rhombohedral HfSiC2 [#160], under biaxial strain of +1.2% in the (0001) plane by DFT (PBEsol) (remark: without LO-TO splitting) -> highest-frequency Γ mode without LO–TO splitting 772 cm⁻¹
orthorhombic HfTaSi [#46] by DFT (PBEsol) -> E_f -0.69 eV/atom
AlAs by HSE06@PBE -> theoretical energy band gap 2.09 eV; vs measured: band gap 2.1 eV (zinc blende, photoresponse of surface barrier contact)
pyrite-type SiP2 [#205] by DFT (PBEsol) -> B_0 120 GPa; vs measured: SiP2 (phase not stated): bulk modulus 128.4 GPa (298 K)
rock-salt BaS [Fm-3m] by r2SCAN meta-GGA -> V/N 33.1 A^3/atom; vs measured: volume 32.58 Å³/atom (diffraction)
rock-salt SrSe [Fm-3m] by r2SCANh -> theoretical energy band gap 3.13 eV; vs measured: band gap 3.81 eV (NaCl structure, 2 K, indirect, X-Gamma)
rock salt CaS [#225], +1.6% (111) biaxial strain, out-of-plane dimension fixed by HSE06 hybrid DFT -> theoretical energy band gap 3.39 eV; vs measured: unstrained CaS (Fm-3m): band gap 4.41 eV
delafossite CuRhO2 [R-3m], +0.8% biaxial strain in the (0001) plane by DFT (PBEsol) -> theoretical energy band gap 0.61 eV; vs measured: unstrained CuRhO2 (3-layer polytype, R-3m): band gap 1.9 eV (powder, absorption edge in diffuse reflectance)